{"compound": "Li2CrF5", "space_group": "C2/m", "method": "r2SCAN+U", "largest atomic moment [μB]": 2.38, "magnetisation [T]": 0.00, "lead of parallel spins over the best other order [meV per magnetic atom]": -17}
{"compound": "Fe3GaH", "space_group": "Pm-3m", "method": "PBE", "largest atomic moment [μB]": 1.93, "magnetisation [T]": 1.45, "size of the spin polarisation at Fermi level [%]": 79, "lead of parallel spins over the best other order [meV per magnetic atom]": 132}
{"compound": "Y2MnH6", "space_group": "Fm-3m", "method": "r²SCAN", "largest atomic moment [μB]": 0.38, "magnetisation [T]": 0.09, "size of the spin polarisation at Fermi level [%]": 54, "lead of parallel spins over the best other order [meV per magnetic atom]": 37.2}
{"compound": "GdNi3B2", "space_group": "P6/mmm", "method": "r²SCAN", "largest atomic moment [μB]": 7.12, "magnetisation [T]": 1.36, "size of the spin polarisation at Fermi level [%]": 32, "lead of parallel spins over the best other order [meV per magnetic atom]": 17}
{"compound": "BaCrH3", "space_group": "Pm-3m", "method": "r²SCAN", "largest atomic moment [μB]": 3.27, "magnetisation [T]": 0.78, "size of the spin polarisation at Fermi level [%]": 2, "lead of parallel spins over the best other order [meV per magnetic atom]": 126}
{"compound": "full-Heusler HfMnRh2", "method": "r²SCAN", "largest atomic moment [μB]": 4.10, "magnetisation [T]": 0.90, "size of the spin polarisation at Fermi level [%]": 6, "lead of parallel spins over the best other order [meV per magnetic atom]": 80}
{"compound": "Sc3Zr3ReTe2", "space_group": "P-62m", "method": "r²SCAN", "remark": "the magnetic order is undecided", "largest atomic moment [μB]": 0.10, "magnetisation [T]": 0.04, "size of the spin polarisation at Fermi level [%]": 0.0, "lead of parallel spins over the best other order [meV per magnetic atom]": 0.9}
{"compound": "FeVO4-IV", "method": "r2SCAN+U", "largest atomic moment [μB]": 3.91, "magnetisation [T]": 0.00, "lead of parallel spins over the best other order [meV per magnetic atom]": -28, "experiment": "FeVO4 (P-1): ordered moment 4.51 μB (for Fe, the largest of three sites, along the ellipse's major axis, at 2 K, by neutron diffraction)"}